{"formula": "Ag6SeO6", "sg": "R-3", "xc": "r2SCAN", "calculated band gap [eV]": 0.2}
{"formula": "Cd3Hg3SSe5", "sg": "P3m1", "xc": "mTASK", "calculated band gap [eV]": 0.7}
{"formula": "NbW3Se7Te", "sg": "P3m1", "xc": "GFN1-xTB (tight binding)", "calculated band gap [eV]": 0.0}
{"formula": "Ta2CoAl3", "sg": "P6_3/mmc", "xc": "r2SCAN", "calculated band gap [eV]": 0.0}
{"formula": "Sc4Ni6SnGe3", "sg": "Pm", "xc": "mBEEF", "calculated band gap [eV]": 0.0}
{"formula": "Nb4W2RhCu", "sg": "R-3m", "xc": "HISS", "calculated band gap [eV]": 0.0}
{"formula": "Pd6CoAl2", "sg": "Fmmm", "case": "biaxially strained by +2% in the (001) plane", "xc": "PBEsol", "calculated band gap [eV]": 0.0}
{"formula": "VNb", "sg": "Pmm2", "xc": "AM05", "calculated band gap [eV]": 0.0}
{"formula": "Ba3CaIr2O8", "sg": "P-3m1", "xc": "HSE06", "remark": "doubtful", "calculated band gap [eV]": 0.9}
{"formula": "Ba3Ag3AuIn2", "sg": "Cm", "xc": "HSE06", "calculated band gap [eV]": 0.0}
{"formula": "InAl2B5N8", "sg": "P3m1", "case": "lattice fixed to that of GaAl2B5N8", "xc": "HSE06+D3(BJ)", "calculated band gap [eV]": 0.0}
{"formula": "CdGeCl6", "sg": "R-3", "xc": "r2SCAN", "calculated band gap [eV]": 2.1}
{"formula": "Ta3Hf2W3", "sg": "Immm", "xc": "HSE06", "calculated band gap [eV]": 0.0}
{"formula": "CaOF", "sg": "C2/m", "case": "+2.4% biaxial strain in the (001) plane", "xc": "PBEsol", "calculated band gap [eV]": 3.6}
{"formula": "CaPdO3", "sg": "P6_3/mmc", "case": "under 12 GPa", "xc": "DD-r²SCANH", "calculated band gap [eV]": 3.1}
{"formula": "Hf3CrN4", "sg": "R-3m", "xc": "LDA", "calculated band gap [eV]": 0.0}
{"formula": "MnCo2Ni", "sg": "I-4m2", "case": "on the lattice of WCo2Ni", "xc": "r2SCAN", "calculated band gap [eV]": 0.0}
{"formula": "C12H12S4", "sg": "C2/m", "case": "under 4.5 GPa", "xc": "HSE06+D3", "calculated band gap [eV]": 2.6}
{"formula": "BeZnSi2As4", "sg": "P1", "xc": "PBEsol", "calculated band gap [eV]": 0.9}
{"formula": "LaIrPdSb2", "sg": "P4/nmm", "case": "-3% [001] uniaxial strain", "xc": "PBEsol", "calculated band gap [eV]": 0.0}
{"formula": "HgZr2Mo", "sg": "P4/mmm", "case": "lattice fixed to that of MgZr2Mo", "xc": "PBEsol", "calculated band gap [eV]": 0.0}
{"formula": "Ti (titanium)", "sg": "R-3m", "case": "+0.8% [1-100] uniaxial strain", "xc": "r2SCAN", "calculated band gap [eV]": 0.0, "measured": "unstrained Ti (hexagonal): band gap 0 eV (a metal, no gap)"}
{"formula": "Zr4AlIn", "sg": "Pmma", "xc": "HSE06", "calculated band gap [eV]": 0.0}
{"formula": "gamma-tellurium dioxide", "sg": "P2_12_12_1", "xc": "HSE06", "calculated band gap [eV]": 4.2, "measured": "TeO2 (P43212): band gap 3.69 eV (powder, 295 K, diffuse reflectance)"}